compound, space group, functional, volume [Å³/atom], lab value
Zr₄Pd₃PtSnGeSi₂, Cm, r2SCAN meta-GGA, 20, -
Pt-Zn-Ga compound Pt₅Zn₄Ga, P4/mmm, DFT (PBEsol), 14, -
Hf3ZrNi4Ga2Bi2, C2, HSE06 hybrid DFT, 18, -
GaGe₂Sb, I4̄2d, r2SCAN meta-GGA, 26, -
Ti-Sn compound Ti₂Sn, I4/mmm, BEEF-vdW, 18, Ti2Sn (P63/mmc): volume 17.81 Å³/atom (diffraction)
Hf-Zr-W-Ag compound HfZrW₂Ag₂, Imma, PET-OMat-S (machine-learned potential), 18, -
Ta3NbIr5, Imm2, DFT (PBEsol), 16, -
K₂BC₃N₃, Fdd2, r2SCAN meta-GGA, 18, -
AgSi2Bi2As, Cc, PET-OMAD-S (machine-learned potential), 27, -
Nb-Ta-V-Al compound Nb₂TaV₂Al, C2/m, PET-MAD-S 1.6 (machine-learned potential), 16, -
magnesium zirconium oxide MgZrO₃, I4/mcm, DFT (PBEsol), 12, -
BaPb3O4, Pm, SevenNet-l3i5+D3(BJ) (machine-learned potential), 20, -
RbAg2Cl3, Immm, DFT (PBEsol), 26, -
iron cobalt silicide FeCoSi, P3̄m1, DFT (PBEsol), 11, -
AlNb2C, Cm, r2SCAN+SOC, 15, -
titanium ruthenium germanide Ti₄Ru₅Ge, P4/mmm, SevenNet-l3i5 (machine-learned potential), 15, -
hafnium zirconium gold nitride HfZr₅Au₂N₂, I4/mmm, HSE06 hybrid DFT, 17, -
HgGa₄Sb₄Te, Cm, DFT (PBEsol), 30, -
lead oxide PbO, P6₃mc, rVV10, 22, "PbO (P4/nmm): volume 19.63 Å³/atom (78 K, diffraction)"
mercury thallium lead bromide HgTl₂PbBr₄, C2/m, r2SCAN meta-GGA, 35, -
Pd2Au2Cu, C2/m, DFT (PBEsol), 15, -
barium strontium copper silicide BaSrCu₂Si₂, P3̄m1, r2SCAN meta-GGA, 24, -
Zr2TiPd2Ni2As4, Pm, SG4, 16, -
hafnium gold nitride HfAuN, I4/mmm, r2SCAN meta-GGA, 16, -
niobium tungsten nickel germanide NbWNi₂Ge₂, Pmn2₁, SevenNet-0 (machine-learned potential), 14, -
indium gold germanide InAu₇Ge₂, I4/mmm, DFT (PBEsol), 19, -
aluminum gallium nitride AlGaN₂, P3m1, DFT (PBEsol), 11, -
Ca2ZrPbO6, R3, vdW-DF2, 15, -
Ti-Bi compound TiBi₂, Fddd, DFT (PBEsol), 24, -
manganese tin sulfide MnSnS₄, P2/m, rVV10, 21, -
SrTeO₄, P2/c, HSE06 hybrid DFT, 15, "SrTeO4 (Pbcn): volume 15.40 Å³/atom (295 K, diffraction)"
magnesium tin fluoride MgSnF₆, R3̄, DFT (PBEsol), 14, -